DFT results

C₃Ge₅ in Amm2, P = 10 GPa
functional: GFN1-xTB (tight binding)
remark: doubtful: it relaxed to a cell whose proportions differ from the given one's by over 8%
computed E_gap: 0.00 eV

cadmium zinc telluride (CdZnTe₂) in P3m1, +1% (0001) biaxial strain, out-of-plane dimension fixed
functional: r2SCAN0
computed E_gap: 2.44 eV

GeN₂Sn in Ima2, +3% isotropic strain within the (010) plane
functional: PBE0@PBE
computed E_gap: 2.22 eV

wurtzite GaN in P63mc
functional: GW (G0W0@PBE)
computed E_gap: 3.12 eV
measured: band gap 3.44 eV (wurtzite, 300 K)

hafnium zirconium oxide (HfZrO₄) in Pc, P = 3 GPa
functional: PBE
computed E_gap: 3.81 eV

rutile GeO2 in P42/mnm, -1% biaxial strain in the (001) plane
functional: HSE06@PBE
computed E_gap: 3.06 eV
measured: unstrained GeO2 (rutile, P42/mnm): band gap 4.68 eV (10 K, optical absorption)

indium gallium aluminum phosphide (InGaAlP₃) in Cm, +1.6% isotropic strain within the (100) plane
functional: PBEsol
computed E_gap: 1.39 eV

hafnium zirconium tin sulfide (Hf₂ZrSnS₈) in P-42m, P = 5 GPa
functional: GLLB-SC
computed E_gap: 1.81 eV

Fe-Ir-Pt-Ni compound Fe₄Ir₂PtNi in C2/m
functional: PBE
computed E_gap: 0.00 eV

lutetium silver gallium oxide (LuAg₂GaO₄) in P1
functional: PBE
computed E_gap: 1.16 eV

Ge2Sb2Te5 in Cm, +3.6% biaxial strain in the (100) plane, other dimensions held
functional: r²SCAN
computed E_gap: 0.00 eV
measured: unstrained Ge2Sb2Te5 (phase not stated): optical gap 0.5 eV (polycrystal, optical absorption)

zincblende GeSi
functional: LDA
computed E_gap: 0.50 eV
measured: Si0.5Ge0.5 (alloy, amorphous): optical gap 1.45 eV (film, hydrogenated a-Si,Ge:H, about 50 at.% Ge, glow discharge, Tauc plot)

GeN₂OSi in Cm
functional: HSE06+D3(BJ)
computed E_gap: 5.21 eV

W3MoO12 in Cm, +2.4% uniaxial strain along [100], other dimensions held
functional: PBEsol
computed E_gap: 1.27 eV

BeO₄Se in I-4
functional: B3LYP
computed E_gap: 6.38 eV

AsGaInP in I2₁2₁2₁, uniaxial ε_[010] = -1.5%, ε⊥ = 0
functional: HSE06@PBE
computed E_gap: 1.18 eV

B₂S₂Te in I4₁md, P = 3 GPa
functional: PBE
computed E_gap: 1.84 eV

mercury zinc sulfide (HgZnS₂) in P3m1
functional: r2SCAN+D3(BJ)
computed E_gap: 0.93 eV

Cd₃S₅TeZn₃ in P3m1
functional: HSE06@PBE
computed E_gap: 1.01 eV

Cl₃P in R-3, P = 1 GPa
functional: GW (G0W0@PBE)
computed E_gap: 5.84 eV

Ge₃Se₄Sn in Pm
functional: GW (G0W0@PBE)
computed E_gap: 0.83 eV

O₄SiTi in P2, uniaxial ε_[001] = +3%, ε⊥ = 0
functional: HSE06
computed E_gap: 5.69 eV

CsMoO₈ScW in P3m1
functional: PBE
computed E_gap: 3.81 eV

Ti-V-Cu compound Ti₂VCu₃ in P3m1, P = 6 GPa
functional: LDA
computed E_gap: 0.00 eV

CdSeTeZn in Pmm2, -1% isotropic strain within the (001) plane
functional: LDA
computed E_gap: 0.48 eV

barium strontium ruthenium oxide (BaSrRu₂O₆) in Amm2, +1% (010) biaxial strain, out-of-plane dimension fixed
functional: PBE
computed E_gap: 0.00 eV

GeNi₃Si₃V in Pm
functional: LAK
computed E_gap: 0.00 eV

palladium nickel germanide (PdNiGe₂) in P2₁/m
functional: WC+SOC
computed E_gap: 0.00 eV

lanthanum yttrium niobium oxide (LaYNb₂O₈) in C2, +4.5% isotropic strain within the (010) plane
functional: HSE06@PBE
computed E_gap: 5.42 eV

Co-Pd-Mn compound CoPdMn in I4mm
functional: PBE
remark: not the ground state
computed E_gap: 0.00 eV

manganese cobalt gallium germanide (Mn₂Co₄GaGe) in R-3m
functional: LDA
computed E_gap: 0.00 eV

indium gallium arsenide (InGaAs₂) in R3m, constrained to the InGaSb₂ lattice
functional: PBEsol
computed E_gap: 0.00 eV
measured: unstrained Ga0.5In0.5As (alloy, F-43m): band gap 0.75 eV